DFT results

Within vdW-DF2, C14 TaMn2 is found to have a length of lattice vector a of 4.894 Å and a lattice parameter c of 8.072 Å. In the lab, it shows a = 4.87, c = 7.95 Å (C14).

Within SCAN, CuNb3O8 (P21/c) is found to have a length of lattice vector a of 7.510 Å, a lattice parameter b of 5.040 Å, a lattice parameter c of 15.282 Å and a lattice angle β of 107.35 deg. As measured, it has a = 7.536 Å (powder X-ray diffraction, on the paper's own axes).

Within PBE+D3, CsMnBr3 (P63/mmc) is found to have a length of lattice vector a of 7.620 Å and a lattice parameter c of 6.381 Å. When it is measured, a = 7.618 Å (CsNiCl3 type).

Within DFT (PBEsol), CsBi4Te6 (C2/m, no. 12) is found to have a length of lattice vector a of 51.579 Å, a lattice parameter b of 4.380 Å, a lattice parameter c of 14.357 Å and a lattice angle β of 101.35 deg. Experimentally, it has a = 51.92, b = 4.402, c = 14.512 Å (single crystal, 293 K, single-crystal X-ray diffraction, on the paper's own axes).